## 2H-copper aluminum dioxide (P63/mmc), Ru at the Al position, 12.5% Ru
r2SCAN+rVV10 results
calculated max. energy gap near E_F: 1.067 eV
calculated gap between the highest occupied and lowest unoccupied levels: 0.493 eV

## Fr2NiCl6 (Fm-3m), neutral Cu at an interstitial site, 36-atom cell
HSE06 hybrid DFT results
remark: doubtful
calculated max. energy gap near E_F: 1.608 eV
calculated gap between the highest occupied and lowest unoccupied levels: 1.608 eV
net μ_spin per cell: 1 Bohr magnetons
largest local magnetic moment (spin contribution): 1.084 Bohr magnetons

## ordered Ge0.2Si0.8C (C2), Sn at the Ge position, 1 in 4
DD-r2SCANH results
calculated max. energy gap near E_F: 1.468 eV
calculated gap between the highest occupied and lowest unoccupied levels: 1.468 eV

## PdGeSe3 (C2/m)
HSE06 hybrid DFT results
calculated max. energy gap near E_F: 1.633 eV
calculated gap between the highest occupied and lowest unoccupied levels: 1.633 eV

## Sr2SnO4 (P42/ncm), Mo substituting for Sn, 1 in 4
r2SCAN meta-GGA results
calculated max. energy gap near E_F: 2.084 eV
calculated gap between the highest occupied and lowest unoccupied levels: 0.418 eV
experiment: undoped Sr2SnO4 (Cmce): optical gap = 4.6 eV (roughly, at an unstated temperature, by optical absorption)

## LN-type zinc metatitanate, Cd at the Ti position, 1 in 8
HSE06 hybrid DFT results
calculated max. energy gap near E_F: 3.186 eV
calculated gap between the highest occupied and lowest unoccupied levels: 1.206 eV
net μ_spin per cell: 2 Bohr magnetons
largest local magnetic moment (spin contribution): 0.475 Bohr magnetons
experiment: undoped ZnTiO3 (R-3): band gap = 3.06 eV

## yttrium vanadate (YVO4) (I41/amd), Pd at the Y position, 1 in 8
r2SCAN+rVV10 results
calculated max. energy gap near E_F: 1.306 eV
calculated gap between the highest occupied and lowest unoccupied levels: 1.306 eV
experiment: undoped YVO4 (I41/amd): band gap = 3.5 eV

## Ag3Cu3P2S8 (P1), Au substituting for Ag (site 3 of 3), 1 in 6
HSE06 hybrid DFT results
calculated max. energy gap near E_F: 2.295 eV
calculated gap between the highest occupied and lowest unoccupied levels: 2.295 eV
experiment: undoped Ag1.5Cu1.5PS4 (alloy, Pmn21): band gap = 2.37 eV (diffuse reflectance)